DFT results

Within SevenNet-0 (machine-learned potential), LiBiS2 [R-3m] is found to have a volume of 21.8 Å³/atom.

TiO2 [P3_221] ((0001) biaxial strain, ε = +2.4%) was studied in PET-OMAD-S (machine-learned potential), where its volume equals 19.9 Å³/atom. In the lab, unstrained TiO2 (P42/mnm) shows a volume of 10.39 Å³/atom (300 K, diffraction).

Within rigid-ion Morse (force field), TiSiO4 [F-43m] is found to have a volume of 20.0 Å³/atom.

HgCdSeTe [R3m] was studied in PBE, where its volume equals 26.9 Å³/atom.

Within r2SCAN, LiAgF4 [P21/c] is found to have a volume of 12.9 Å³/atom.

Within revPBE+D3(BJ), In2Ga2PAs2Sb [Pmm2] (-1.6% uniaxial strain along [001]) is found to have a volume of 25.9 Å³/atom.

Pb2HfTiO6 [P4/mmm] was studied in PBE, where its volume equals 13.4 Å³/atom.

Within r2SCAN, AlB2-type VB2 is found to have a volume of 7.8 Å³/atom. Measurements on it find a volume of 7.82 Å³/atom (diffraction).